First-principles data

* SnAu2In2 (space group P-3m1): HSE06 (remark: doubtful: it includes the strain energy of another functional's geometry) formation energy -0.13 eV per atom
* Ga2CuZnEu (space group I212121): HSE06 (remark: doubtful: it includes the strain energy of another functional's geometry) formation energy -0.32 eV per atom
* SrCa2Zn2 (space group Cmmm): r2SCAN formation energy -0.19 eV per atom
* BiCuO3 (space group Pnma): vdW-DF-cx (remark: doubtful: it includes the strain energy of another functional's geometry) formation energy -0.91 eV per atom
* SiSe2 (space group P21/c): r2SCAN+D3(BJ) formation energy -0.50 eV per atom; vs measured: SiSe2 (Ibam): formation enthalpy = -180 kJ/mol, or -0.61 eV/atom (298 K, thermochemical tables)
* VTeSe4 (space group C2/m), two-dimensional crystal, 1 ML: PET-OMat-S (machine-learned potential) (remark: doubtful: it includes the strain energy of another functional's geometry) formation energy -0.29 eV per atom
* RhIrY5O12 (space group C2): optPBE-vdW (remark: doubtful: it includes the strain energy of another functional's geometry) formation energy -2.87 eV per atom
* tetragonal WBaO4: PBEsol formation energy -2.70 eV per atom; vs measured: formation enthalpy = -402 kcal/mol, or -2.91 eV/atom (298 K)
* In2Au3Sb (space group Cmcm): PET-OMat-S (machine-learned potential) formation energy -0.19 eV per atom
* AuAgCu4Y6 (space group I4/mmm): WC formation energy -0.35 eV per atom
* AlGaMgSe2S2 (space group C2): PBEsol formation energy -0.95 eV per atom
* ordered Hf0.75Zr0.25O2 (space group Pm): MACE-MPA-0 (machine-learned potential) formation energy -3.56 eV per atom
* Ba3Se2Po (space group P-3m1): PET-MAD-S 1.6+D3(BJ) (machine-learned potential) formation energy -2.25 eV per atom
* PtRh4Ti5 (space group P4/mmm): WC (remark: doubtful: it includes the strain energy of another functional's geometry) formation energy -0.79 eV per atom
* AlAu2Sr2 (space group Fdd2): SevenNet-0 (machine-learned potential) formation energy -0.68 eV per atom
* Hf2CSb (space group R-3m): r2SCAN formation energy -0.78 eV per atom
* Al2ScSi2 (space group P-3m1): LDA formation energy -0.34 eV per atom
* 12R-Ru3ZrBa4O12: PBEsol formation energy -2.28 eV per atom
* ordered MoSi1.5Ge0.5 (space group Amm2): r2SCAN formation energy -0.35 eV per atom
* Mo4Zr3HfSi4 (space group Pm): r2SCAN+SOC (remark: doubtful: it includes the strain energy of another functional's geometry) formation energy -0.76 eV per atom
* AlAgY (space group P-62m): vdW-DF3-opt2 (remark: doubtful: it includes the strain energy of another functional's geometry) formation energy -0.46 eV per atom
* W2Ni5Fe (space group I4/mmm): TM (remark: doubtful: it includes the strain energy of another functional's geometry) formation energy 0.08 eV per atom
* La8P8Se7S (space group Pm): r2SCAN formation energy -1.80 eV per atom
* Sn4Rh2LaCa (space group P-1): LDA (remark: doubtful: it includes the strain energy of another functional's geometry) formation energy -0.76 eV per atom
* Zn2AlNO2 (space group Cmc21): MACE-MPA-0 (machine-learned potential) formation energy -1.58 eV per atom
* In4Sb4Se3S (space group Cm): rev-vdW-DF2 formation energy -0.30 eV per atom
* Pt4In (space group Imma): PBEsol formation energy -0.23 eV per atom
* Te5S (space group P1): PET-OMAD-S+D3(BJ) (machine-learned potential) formation energy -0.01 eV per atom
* KN3 (space group R-3m): PET-OMat-S (machine-learned potential) formation energy -0.25 eV per atom; vs measured: KN3 (I4/mcm): formation enthalpy = -0.33 kcal/mol
* AlAuS2 (space group P2/c): PET-OMAD-S (machine-learned potential) formation energy -0.70 eV per atom
* PtSn2NbS8 (space group P2/m), two-dimensional crystal, 1 ML: vdW-DF2 formation energy -0.51 eV per atom
* Ni9Pt2Co (space group P-3m1): r2SCAN+rVV10 formation energy -0.06 eV per atom